Crystal	Symmetry	Case	Theory	Remark	Result
Cu$_7$Sb$_2$Te$_2$	No. 99	-	DFT (r2SCAN)	-	net magnetization 0.00 Bohr magnetons per atom
CuCo$_2$PtTe$_6$	No. 162	-	DFT (r2SCAN)	-	calculated band gap 0.00 eV
MgPd$_2$Pb$_2$	No. 164	-	DFT (r2SCAN)	-	net magnetization 0.00 Bohr magnetons per atom
(010) MgNiTa$_4$O$_{12}$ surface	No. 65	-	DFT (r2SCAN)	-	surface energy γ 1.08 J/m^2
InSn$_2$Te$_2$I	No. 63	-	hybrid DFT (HSE06)	-	calculated band gap 0.20 eV
Ag2HgSiTe3Se	Cm	-	r²SCAN+rVV10	-	theoretical density 6.42 g/cc; energy above the convex hull of competing phases 45 meV/atom; cohesive energy E$_c$ 2.91 eV atom⁻¹
Ir$_2$ZnGe$_2$	No. 116	-	DFT (r2SCAN)	-	theoretical density 12.74 g/cc; energy above the convex hull of competing phases 46 meV/atom; cohesive energy E$_c$ 4.97 eV atom⁻¹
PbHg$_6$Cd$_{11}$Se$_6$S$_{12}$	No. 1	-	r²SCAN+rVV10	-	E$_{form}$ -0.55 eV atom⁻¹
(111) MgNi$_2$Ga surface	No. 225	NSP calculation	DFT (r2SCAN)	-	surface energy γ 1.60 J/m^2
KMn$_7$Pt$_{24}$	No. 221	-	DFT (r2SCAN)	-	modulus of rigidity (G) 78 GPa; E-modulus 208 GPa
CsYH4	P4/mbm	-	an estimate of Ce³⁺'s light (r²SCAN+U ΔSCF and a learned potential's force constants, scaled to measurement)	in a strongly distorted host	estimated Ce³⁺ 5d→4f emission energy 1.99 eV
(114) V$_3$WRe$_5$Al surface	No. 139	-	DFT (r2SCAN)	-	surface energy γ 3.65 J/m^2
K$_3$Na$_2$In$_4$I$_9$	No. 139	-	r²SCAN+rVV10	-	calculated minimum direct band gap 1.57 eV
Cs$_4$K$_3$Mg$_6$F$_{19}$	No. 139	-	hybrid DFT (HSE06)	-	calculated band gap 8.65 eV
KNaTa$_2$O$_6$	No. 160	-	DFT (r2SCAN)	-	theoretical density 6.90 g/cc; energy above the convex hull of competing phases 14 meV/atom; cohesive energy E$_c$ 6.39 eV atom⁻¹
Na$_2$BaCu$_2$Mo$_3$O$_{12}$	No. 142	-	DFT (r2SCAN)	-	net magnetization 0.00 Bohr magnetons per atom
Al3TeSeS	P-1, no. 2	-	HSEsol	-	volume 26.7 Å³/atom
RbCu$_3$S$_2$	No. 164	point defect Ni$_{Cu}$	the study of a defect (r²SCAN, against HSE06's band edges)	-	E$_f$(defect) at E$_F$ = (E$_V$ + E$_C$)/2 for the most favorable chemical potentials 0.79 eV
(001) Sr$_2$AlSi$_2$O$_6$N surface	No. 113	-	DFT (r2SCAN)	-	surface energy γ 1.41 J/m^2
(001) Ti$_4$NiCd$_4$ surface	No. 139	slab: large	DFT (r2SCAN)	-	adsorption energy E$_{ads}$ of O at the r2SCAN level 0.32 eV
Y$_4$ZrN$_5$	No. 87	-	DFT (r2SCAN)	-	bulk modulus 187 GPa
Mg$_{16}$Al$_{13}$	No. 217	-	DFT (r2SCAN)	-	net magnetization 0.00 Bohr magnetons per atom
TiV$_2$O$_6$	No. 136	-	r²SCAN+U	-	theoretical density 4.52 g/cc; energy above the convex hull of competing phases 19 meV/atom
(0001) NaPtGa$_2$ surface	No. 166	-	r²SCAN+rVV10	-	workfunction 1.89 eV
BaHfW2O6	Amm2	-	DFT (r2SCAN)	-	volume 14.6 Å³/atom
ZrGa$_2$Ge	No. 63	-	DFT (r2SCAN)	-	modulus of rigidity (G) 74 GPa; E-modulus 180 GPa
La$_{15}$Pt$_{44}$B$_{16}$	No. 123	point defect C$_{i}$	DFT (r2SCAN)	-	C binding energy (one added atom) 2.05 eV; volume change on inserting one C atom 1.4 Å3; C-induced change in net cell magnetic moment (one atom added) 0.00 μ_B
Hg3CdSe4	Pmn21	-	r²SCAN+rVV10	-	bulk modulus 52 GPa
K$_2$Sc$_6$Te$_9$	No. 162	-	r²SCAN+rVV10	-	E$_{form}$ -1.43 eV atom⁻¹
Sr$_3$CdB$_8$O$_{16}$	No. 173	-	a learned potential, on a structure that the potential relaxed and DFT didn't	-	equilibrium volume V$_0$ from ML force field relaxation only (no DFT relaxation) 9.40 Å³/atom; MLFF formation energy E$_{form}$ of the MLFF-optimised structure without DFT re-optimisation -2.843 eV atom⁻¹; MLP-predicted formation energy with respect to competing phases for a structure relaxed by the MLP only, without DFT 60 meV/atom
Ge$_5$TeSe$_4$	No. 6	-	DFT (r2SCAN)	-	theoretical density 5.15 g/cc; cohesive energy E$_c$ 3.31 eV atom⁻¹
Pd6AsS	Pmc21	-	HSEsol	-	E$_{form}$ -0.41 eV atom⁻¹